First-principles data

compound; space group; system; method; remark; result; expt.
Hf3Zn; No. 123; -; LDA; -; volume per atom 18.9 Å³ per atom; -
CdGeI4; No. 10; -; r2SCAN+rVV10; -; volume per atom 35.9 Å³ per atom; -
PdNiF6; No. 148; -; r2SCAN+rVV10; -; volume per atom 11.3 Å³ per atom; -
Mg2CdZn2S5; No. 119; +3% isotropic strain within the (001) plane; PET-MAD-S 1.6+D3(BJ) (machine-learned potential); -; "strain energy E_s 7.401 meV per atom; mean in-plane normal stress in the tension-positive convention 1.772 GPa"; -
hexagonal Mn3Ge; P63/mmc; -1.5% uniaxial strain along [0001]; PBEsol; -; net spin moment 1.08 μB per atom; unstrained Mn3Ge (D0_22, I4/mmm): saturation moment per atom 0.23 μB (298 K, composition Mn3.4Ge)
BaNi2Ga2; No. 12; -; r2SCAN; -; "unit-cell parameter a 5.701 angstrom; cell length b 6.735 angstrom; lattice parameter c 5.938 angstrom; density 6.194 g/cc; avg. NN distance r_NN 2.524 angstrom; β (conventional cell) 112.0 °"; -
MnSc2O; R3m; -; r2SCAN+rVV10; -; formation energy -1.59 eV/atom; -
AgPb2Br5; No. 15; at 0.5 GPa; CHGNet 0.3.0 (machine-learned potential); doubtful: it relaxed to a cell whose proportions differ from the given one's by over 8%; volume per atom 30.8 Å³ per atom; AgPb2Br5 (C2/c) at ambient pressure: volume 29.22 Å³/atom (diffraction)
Rb2SnCl6; P-3m1; -; HSE06; -; "unit-cell parameter a 7.200 angstrom; lattice parameter c 6.296 angstrom; density 2.951 g/cc; avg. NN distance r_NN 2.684 angstrom; average distance d_avg from Rb to the 15 nearest atoms 3.843 angstrom"; -
WNi3In2; No. 123; at the lattice parameters of WNi3Mg2; r2SCAN; -; minimum optical phonon frequency ω_min at the Γ point (imaginary modes negative) 84.89 cm^-1; -
Pt2AuZn3; P4/mmm; at 3 GPa; HSE06; -; volume per atom 14.6 Å³ per atom; -
SrPtNi; No. 74; -; vdW-DF2; -; volume per atom 20.5 Å³ per atom; -